First-principles data

Compound  Space group  Case  lab value  Functional  Result
CdZnGe2As4  I-4  +1.6% uniaxial strain along [001]  -  TPSSh  calculated minimum direct band gap 0.558 eV
UCu2P2O10  #12  under biaxial strain of +3% in the (010) plane, other dimensions fixed  -  HSE03  calculated minimum direct band gap 3.443 eV; largest local magnetic moment (spin contribution) 0.784 μB
SnPtS4  #115  +3% uniaxial strain parallel to [001]  -  vdW-DF3-opt2  calculated minimum direct band gap 1.505 eV
AlTeF  P-1  -  -  DD-RSH-CAM  calculated minimum direct band gap 3.428 eV
In3Al2Sb3As2  #8  under 1.5 GPa pressure  -  PBE0  calculated minimum direct band gap 1.546 eV
BiSe2  P-1  at 1 GPa  -  HSE12+SOC  calculated minimum direct band gap 0.464 eV
beryllium diphosphide  #14  under 2.5 GPa pressure  -  PBEsol0  calculated minimum direct band gap 2.405 eV
6H-ZnS  P63mc  +1.5% uniaxial strain along [11-20]  unstrained ZnS (6H, P63mc): band gap 3.84 eV  PBEsol  calculated minimum direct band gap 2.052 eV
Sr3Sb2P  #189  -  -  HSE06  calculated minimum direct band gap 1.426 eV
MgIn2Se4  I-4  -  -  HSE06  calculated minimum direct band gap 2.366 eV; G_VRH 15.62 GPa; Hill-averaged Young's modulus 39.62 GPa; stiffness matrix element C11 38.43 GPa; stiffness matrix element C12 21.89 GPa; stiffness matrix element C13 23.08 GPa
Sr2Pb4O4BrCl3  P1  -1% biaxial strain in the (001) plane  -  HSE06  calculated minimum direct band gap 3.400 eV
InGa5BN7  #160  -  -  evGW0@r²SCAN  calculated minimum direct band gap 1.712 eV
W2TiS5Te  Cm  -1% biaxial strain in the (001) plane  -  HSE06+D3  calculated minimum direct band gap 0.830 eV; E(ε) − E(0) 1.700 meV per atom; average in-plane stress (σ_xx + σ_yy)/2 (tensile > 0) -1.202 GPa
Ge3SnSe2Te2  #99  -1.6% uniaxial strain parallel to [110]  -  r2SCAN  calculated minimum direct band gap 0.434 eV
AgGaOS  P21/c  -  -  HSE03  calculated minimum direct band gap 1.616 eV; median of the optical transition energies 6.561 eV
Rb2SrSn2S4  C2/m  +1% biaxial strain in the (001) plane  -  WC  calculated minimum direct band gap 0.971 eV
LaInS2  #166  biaxially strained by +3% in the (0001) plane  -  HSE06  calculated minimum direct band gap 2.478 eV; hole eff. mass (directional harmonic avg.) 0.346 m_e; E(ε) − E(0) 12.45 meV per atom; average in-plane stress (σ_xx + σ_yy)/2 (tensile > 0) 2.203 GPa
LuAP  #160  lattice fixed to that of BiAlO3  -  HSE06  calculated minimum direct band gap 5.879 eV; hole eff. mass (directional harmonic avg.) 1.002 m_e; median of the optical transition energies 11.13 eV
silver thiophosphate  #121  -  Ag3PS4 (Pmn21): band gap 2.43 eV (powder, diffuse reflectance)  SCAN+rVV10  calculated minimum direct band gap 1.710 eV
Bi2Sb2SeTe5  Cm  +4.5% shear strain between [100] and [010]  -  HSE06@PBE  calculated minimum direct band gap 0.463 eV
CsNaZnS2  C2/c  -  -  HSE06  calculated minimum direct band gap 3.538 eV; hole eff. mass (directional harmonic avg.) 0.878 m_e
As2Sb2STe5  -  free-standing 2D crystal  -  HSE06  calculated minimum direct band gap 0.863 eV
SrSnF6  #166  -  -  HSE06  calculated minimum direct band gap 7.135 eV
La2S2Te  #139  -  -  HSE06  calculated minimum direct band gap 1.991 eV; median of the optical transition energies 4.864 eV